{"compound": "Ga4N3As", "space_group": "P3m1", "system": "ε = +3% along [1-100], all other strain components zero", "method": "GGA-PBEsol", "remark": "without LO-TO splitting", "highest optical phonon frequency at Γ [cm-1]": 614}
{"compound": "HfTaNbC3 (hafnium tantalum niobium carbide)", "space_group": "Imm2", "system": "ε_[100] = -1%, uniaxial", "method": "r²SCAN", "remark": "without LO-TO splitting", "highest optical phonon frequency at Γ [cm-1]": 654}
{"compound": "Ba3SiS4O", "space_group": "R3m", "system": "lattice parameters set to Ba3GeS4O values", "method": "MACE-MPA-0 (machine-learned potential)", "remark": "without LO-TO splitting", "highest optical phonon frequency at Γ [cm-1]": 848}
{"compound": "hcp nickel", "method": "vdW-DF-C09", "remark": "without LO-TO splitting", "highest optical phonon frequency at Γ [cm-1]": 322}
{"compound": "NiAu2F8 (nickel gold fluoride)", "space_group": "C2/m", "method": "r2SCAN+rVV10", "remark": "without LO-TO splitting", "highest optical phonon frequency at Γ [cm-1]": 605}
{"compound": "LaBi2O4Cl", "space_group": "P4/mmm", "method": "PET-OMat-S (machine-learned potential)", "remark": "without LO-TO splitting", "highest optical phonon frequency at Γ [cm-1]": 519}
{"compound": "Ga2SeS", "space_group": "R3m", "system": "ε = +1% along [1-100], all other strain components zero", "method": "SevenNet-l3i5+D3(BJ) (machine-learned potential)", "remark": "without LO-TO splitting", "highest optical phonon frequency at Γ [cm-1]": 311, "measured": "unstrained GaSe0.5S0.5 (alloy, layered hexagonal, P63/mmc): highest zone-centre phonon = 340 cm⁻¹ (Raman spectroscopy)"}
{"compound": "InGaN2 (indium gallium nitride)", "space_group": "R-3m", "system": "under biaxial strain of +1.6% in the (10-10) plane", "method": "GGA-PBEsol", "remark": "without LO-TO splitting", "highest optical phonon frequency at Γ [cm-1]": 551}
{"compound": "Cs2GaCl5", "space_group": "I4mm", "method": "GGA-PBEsol", "remark": "without LO-TO splitting", "highest optical phonon frequency at Γ [cm-1]": 339}
{"compound": "W2SiP", "space_group": "P4mm", "method": "SOGGA11", "remark": "without LO-TO splitting", "highest optical phonon frequency at Γ [cm-1]": 350}
{"compound": "intermetallic PtPd2Ga", "space_group": "P4/mmm", "method": "PET-MAD-S 1.6 (machine-learned potential)", "remark": "without LO-TO splitting", "highest optical phonon frequency at Γ [cm-1]": 223}
{"compound": "Cd7SeTe6", "space_group": "R3m", "method": "r²SCAN", "remark": "without LO-TO splitting", "highest optical phonon frequency at Γ [cm-1]": 184}
{"compound": "Mg3HgS4", "space_group": "P-43m", "system": "at 3 GPa", "method": "GGA-PBEsol", "remark": "without LO-TO splitting", "highest optical phonon frequency at Γ [cm-1]": 375}
{"compound": "MnWO4 (manganese tungstate)", "space_group": "P-1", "method": "HSE", "remark": "not the ground state; without LO-TO splitting", "highest optical phonon frequency at Γ [cm-1]": 905, "measured": "MnWO4 (wolframite, P2/c): highest zone-centre phonon = 885 cm⁻¹ (298 K, highest Raman-active mode, Ag; infrared modes not listed, Raman spectroscopy)"}
{"compound": "Ruddlesden-Popper ZrBa2O4", "system": "under 6 GPa pressure", "method": "r²SCAN", "remark": "without LO-TO splitting", "highest optical phonon frequency at Γ [cm-1]": 564}
{"compound": "hexagonal GST-147", "method": "r2SCAN+rVV10", "remark": "without LO-TO splitting", "highest optical phonon frequency at Γ [cm-1]": 175}